DFT results

* CdCaAsBr (space group P-6m2, #187), constrained to the CaCdAsCl lattice: GGA-PBE (remark: doubtful) elastic constant C44 8.53 GPa, Poisson's ratio (Hill average) 0.420
* ordered CdS<sub>0.5</sub>Se<sub>0.5</sub> (space group R-3m, #166): MACE-MPA-0 (machine-learned potential) elastic constant C44 29.75 GPa, Poisson's ratio (Hill average) 0.307, longitudinal speed of sound in a polycrystal 4.015 km/s, transverse speed of sound in a polycrystal 2.118 km/s, elastic Debye temperature 250.6 K
* ZnLa<sub>2</sub>SiO<sub>6</sub> (space group P4/mmm, #123): SevenNet-l3i5 (machine-learned potential) elastic constant C44 61.79 GPa
* Ti<sub>3</sub>B<sub>2</sub>Si (space group P6<sub>3</sub>/mmc, #194): PET-MAD-S 1.6 (machine-learned potential) elastic constant C44 132.6 GPa
* Cd2HgTe3 (space group P3m1): Stillinger-Weber (force field) elastic constant C44 16.25 GPa, Poisson's ratio (Hill average) 0.315, longitudinal speed of sound in a polycrystal 3.174 km/s, transverse speed of sound in a polycrystal 1.650 km/s, elastic Debye temperature 169.9 K
* AlCuCoPt (space group P4mm, #99): PET-OMat-S (machine-learned potential) elastic constant C44 117.5 GPa, Poisson's ratio (Hill average) 0.347, longitudinal speed of sound in a polycrystal 4.670 km/s, transverse speed of sound in a polycrystal 2.263 km/s, elastic Debye temperature 322.5 K
* Au (space group Fm-3m, #225): GGA-PBEsol elastic constant C44 37.68 GPa, Poisson's ratio (Hill average) 0.430, longitudinal speed of sound in a polycrystal 3.313 km/s, transverse speed of sound in a polycrystal 1.157 km/s, elastic Debye temperature 151.5 K; vs lab value: C44 41.5 GPa (fcc, single crystal, 298 K, adiabatic), Poisson's ratio 0.42 (fcc), longitudinal speed of sound 3.24 km/s (polycrystal, 295 K), transverse speed of sound 1200 m/s (293 K, hard drawn), Debye temperature 165 K (fcc)
* ordered GaAs<sub>0.5</sub>Sb<sub>0.5</sub> (space group P-4m2, #115), constrained to the In<sub>2</sub>AsSb lattice: PET-OMAD-S+D3(BJ) (machine-learned potential) elastic constant C44 30.84 GPa, Poisson's ratio (Hill average) 0.046, longitudinal speed of sound in a polycrystal 3.475 km/s, transverse speed of sound in a polycrystal 2.397 km/s, elastic Debye temperature 249.2 K
* CuBiTe2 (space group P-4m2): SevenNet-0 (machine-learned potential) elastic constant C44 2.55 GPa, Poisson's ratio (Hill average) 0.446, longitudinal speed of sound in a polycrystal 2.682 km/s, transverse speed of sound in a polycrystal 0.836 km/s, elastic Debye temperature 87.18 K
* ordered Ge<sub>0.2</sub>Si<sub>0.8</sub>C (space group I-4m2, #119): PET-OMat-S (machine-learned potential) elastic constant C44 216.2 GPa
* AlBAsSb (space group R3m, #160): PET-OMAD-S (machine-learned potential) elastic constant C44 41.18 GPa, Poisson's ratio (Hill average) 0.248, Vickers hardness (empirical estimate) 7.272 GPa, longitudinal speed of sound in a polycrystal 5.500 km/s, transverse speed of sound in a polycrystal 3.183 km/s, elastic Debye temperature 384.5 K
* Bi<sub>7</sub>Pt<sub>4</sub>Sb (space group R3, #146): PET-OMat-S (machine-learned potential) elastic constant C44 25.55 GPa
* Ga<sub>3</sub>NAs<sub>2</sub> (space group I-4m2, #119): PET-OMat-S (machine-learned potential) elastic constant C44 57.48 GPa, Poisson's ratio (Hill average) 0.244, Vickers hardness (empirical estimate) 7.297 GPa, longitudinal speed of sound in a polycrystal 5.146 km/s, transverse speed of sound in a polycrystal 2.993 km/s, elastic Debye temperature 369.6 K
* t-Te: LDA (remark: doubtful) elastic constant C44 49.84 GPa, Poisson's ratio (Hill average) 0.243, longitudinal speed of sound in a polycrystal 3.351 km/s, transverse speed of sound in a polycrystal 1.953 km/s, elastic Debye temperature 204.4 K; vs lab value: C44 31.8 GPa (single crystal), Poisson's ratio 0.33 (hexagonal), longitudinal speed of sound 2610 m/s, or 2.61 km/s (hexagonal, 293 K), transverse speed of sound 1.41 km/s (polycrystal, 98% dense, ultrasonic pulse-echo), Debye temperature 152 K (calorimetric, low-temperature limit)
* HfZrO4 (space group P-4m2): MACE-MPA-0+D3(BJ) (machine-learned potential) elastic constant C44 6.46 GPa, Poisson's ratio (Hill average) 0.383
* Ge<sub>5</sub>C<sub>3</sub> (space group P3m1, #156): PET-OMat-S (machine-learned potential) elastic constant C44 41.21 GPa, Poisson's ratio (Hill average) 0.285, Vickers hardness (empirical estimate) 8.148 GPa, longitudinal speed of sound in a polycrystal 5.643 km/s, transverse speed of sound in a polycrystal 3.093 km/s, elastic Debye temperature 419.2 K
* NaCl-type LaTe: GGA-PBE elastic constant C44 8.83 GPa, Poisson's ratio (Hill average) 0.323
* YPbPSe (space group P4/mmm): MACE-MPA-0 (machine-learned potential) elastic constant C44 21.28 GPa, Poisson's ratio (Hill average) 0.282, longitudinal speed of sound in a polycrystal 4.068 km/s, transverse speed of sound in a polycrystal 2.241 km/s, elastic Debye temperature 250.2 K
* Ruddlesden-Popper TiSr<sub>2</sub>O<sub>4</sub>: rigid-ion Morse (force field) elastic constant C44 48.46 GPa
* SrK<sub>4</sub>Se<sub>2</sub>I<sub>2</sub> (space group P4/mmm, #123): PET-OMat-S (machine-learned potential) elastic constant C44 3.17 GPa, Poisson's ratio (Hill average) 0.401
* NiAl<sub>2</sub>Rh (space group P3m1, #156): PET-OMat-S (machine-learned potential) elastic constant C44 58.77 GPa, Poisson's ratio (Hill average) 0.303, longitudinal speed of sound in a polycrystal 5.919 km/s, transverse speed of sound in a polycrystal 3.148 km/s, elastic Debye temperature 436.1 K
* Ge3Sb4 (space group P63/m): PET-OMat-S (machine-learned potential) elastic constant C44 12.22 GPa
* ordered Mg<sub>0.5</sub>Zn<sub>0.5</sub>Se (space group P6<sub>3</sub>mc, #186): MACE-MPA-0+D3(BJ) (machine-learned potential) elastic constant C44 16.37 GPa
* AgPtZr<sub>2</sub> (space group P4/mmm, #123): EAM (force field) (remark: doubtful: it relaxed to a cell whose proportions differ from the given one's by over 8%) elastic constant C44 62.44 GPa, Poisson's ratio (Hill average) 0.419
* Cs2MoCl3Br3 (space group R3m): PET-OMat-S (machine-learned potential) elastic constant C44 3.45 GPa, Poisson's ratio (Hill average) 0.298, longitudinal speed of sound in a polycrystal 1.952 km/s, transverse speed of sound in a polycrystal 1.047 km/s, elastic Debye temperature 105.7 K
* Nb<sub>3</sub>CN<sub>2</sub> (space group R32, #155): MACE-MPA-0 (machine-learned potential) elastic constant C44 74.91 GPa
* ordered Hg<sub>0.25</sub>Zn<sub>0.75</sub>S<sub>0.5</sub>Se<sub>0.5</sub> (space group P3m1, #156): Stillinger-Weber (force field) elastic constant C44 28.40 GPa, Poisson's ratio (Hill average) 0.321, longitudinal speed of sound in a polycrystal 4.460 km/s, transverse speed of sound in a polycrystal 2.289 km/s, elastic Debye temperature 269.6 K
* TaAs (space group I4<sub>1</sub>md, #109): PET-MAD-S 1.6 (machine-learned potential) elastic constant C44 81.90 GPa, Poisson's ratio (Hill average) 0.246, longitudinal speed of sound in a polycrystal 4.723 km/s, transverse speed of sound in a polycrystal 2.741 km/s, elastic Debye temperature 349.9 K
* LiPd2Mg (space group Fm-3m): GGA-PBE elastic constant C44 49.62 GPa, Poisson's ratio (Hill average) 0.320, longitudinal speed of sound in a polycrystal 4.383 km/s, transverse speed of sound in a polycrystal 2.254 km/s, elastic Debye temperature 305.8 K
* Al<sub>3</sub>In<sub>2</sub>ScN<sub>6</sub> (space group P3m1, #156): MACE-MPA-0 (machine-learned potential) elastic constant C44 43.01 GPa, Poisson's ratio (Hill average) 0.326, longitudinal speed of sound in a polycrystal 7.170 km/s, transverse speed of sound in a polycrystal 3.639 km/s, elastic Debye temperature 516.2 K
* GeMo<sub>3</sub>C<sub>3</sub>Sn (space group P3m1, #156): PET-OMat-S (machine-learned potential) elastic constant C44 14.50 GPa
* ScZnInO4 (space group R3m): SevenNet-l3i5 (machine-learned potential) elastic constant C44 49.45 GPa, Poisson's ratio (Hill average) 0.339, longitudinal speed of sound in a polycrystal 6.281 km/s, transverse speed of sound in a polycrystal 3.101 km/s, elastic Debye temperature 439.7 K